HSE06@PBE predicts that a thin (110)-oriented layer of barium chloride (BaCl2) (~10 Å thick, outermost Ba replaced by Pb) has an E_vac − E_CBM of 2.99 eV.
r2SCAN+rVV10 predicts that VSn2SSe5 (Cm) has a density of states within about 0.2 eV of the Fermi energy of 0.278 states/eV per atom.
r2SCAN predicts that the neutral point defect N_i in InAl4N5 (R-3m) (40-atom host supercell) has a calculated largest gap near EF of 2.497 eV and a calculated HOMO-LUMO gap of 0.000 eV. In the lab, Al0.8In0.2N (alloy, P63mc) shows a band gap of 4.24 eV (film, along c, 300 K, spectroscopic ellipsometry).
LDA gives the point defect Nb_Hf in HfSiC2 (R3m) ((0001) biaxial strain ε∥ = +2.25% (ordered-cell indexing), 1 of 7 sublattice sites) (remark: doubtful) a total spin magnetic moment of the cell of 0.001 μB and a maximum spin magnetic moment on a single atom of 0.000 μB.
PBEsol gives a CaMgO4(001) slab (P2_1/c) (slab thickness = 10.3 Å) a mean distance to the closest neighbouring atom of 1.725 Å, a vertical distance between the film's topmost and bottommost nuclei of 8.769 Å and a closest atom–atom distance of 1.490 Å.
r2SCAN gives a Sn2CGe(100) slab (Pmn2_1) (slab thickness = 3.9 Å) a calculated band-gap energy of 0.99 eV.
PBEsol predicts that the neutral point defect Ge_Mo in WMoGeSi3 (P4mm) (24-atom host supercell) has a density of states within about 0.4 eV of the Fermi energy of 0.302 states/eV per atom.
PBE gives the neutral point defect V_S (4-fold site) in hexagonal copper(II) sulfide (36-atom host supercell) an average outward breathing displacement of the defect's nearest neighbours of 0.357 Å and a maximum atomic displacement in the host lattice of 0.567 Å.
PBEsol predicts that the neutral point defect V_Lu in Lu2Pd2Pb (P4/mbm) (pure-element reservoirs, 30-atom supercell) (remark: doubtful) has a ΔEf of 3.16 eV.
r2SCAN gives an InGaP2(11-20) slab (P3m1) (slab thickness = 6.0 Å) an IP of 5.74 eV.
PET-OMAD-S (machine-learned potential) predicts that a Sc2GaN3(10-10) slab (P-3m1) (slab thickness = 5.4 Å) has a surface energy of 2.11 J/m2.
r2SCAN predicts that the (11-20) surface of Be3ZnS2Te2 (R3m) (9.6 Å film) has a surface energy of 0.34 J/m2.
LDA gives Ga3Al2AsSb4 (Cm) a hole eff. mass (directional harmonic avg.) of 0.074 mₑ.
PET-OMat-S (machine-learned potential) gives the point defect Ge_P (site 1 of 2) in GaAlP2 (Pmc2_1) (1 of 16 replaced) a ΔE_sub of 1.78 eV.
SevenNet-l3i5 (machine-learned potential) gives a SnSi3(100) slab (P2/m) (11.4 Å film with H-terminated surfaces) a surface energy referenced to the bulk and molecular H2 of 0.190 J/m2.
PBEsol predicts that a sheet of Cr2BrCl5 (remark: doubtful) has an E_vac − E_CBM of 4.62 eV.
optB88-vdW predicts that a TiTaCAl(11-20) slab (R3m) (slab thickness = 4.6 Å) has a density of states within about 0.2 eV of the Fermi energy of 0.615 states/eV per atom.
PBE predicts that SnHf2SiO8 (P2) has a conduction-band effective mass of 1.65 mₑ.
LDA predicts that NiPt5GeSi5 (Pm) (remark: doubtful: it includes the strain energy of another functional's geometry) has a mixing enthalpy with respect to Pm Ni6GeSi5 and Pm Pt6GeSi5 of 20.74 meV/atom.
optB88-vdW predicts that the neutral point defect V_Cs in cesium monosilicide (CsSi) (Cmcm) (36-atom supercell, Cs-rich conditions) (remark: doubtful: it includes the strain energy of another functional's geometry) has a ΔEf of 1.10 eV.
LDA predicts that Ti2VCN2 (Immm) has a density of states within about 0.2 eV of the Fermi energy of 0.455 states/eV per atom.
r2SCAN predicts that I substituting for Te (next to 2 Ga) in AlGaS2Te (Imm2) (1 in 6) has a ΔE_sub of 1.13 eV.
PBE+D3(BJ) predicts that an ultrathin sheet of MnBiSbTe4 (R3m) (2-layer slab) has a cleaving energy of 0.46 J/m2.
PBEsol gives Tl2Ga2Te3Se (Fmm2) a mass density of 7.340 g/cc, a mean distance to the closest neighbouring atom of 2.744 Å, an a-axis lattice constant of 6.665 Å, a b of 11.64 Å, a c of 11.79 Å and a Te–neighbour distance averaged over the 2 closest atoms of 2.652 Å.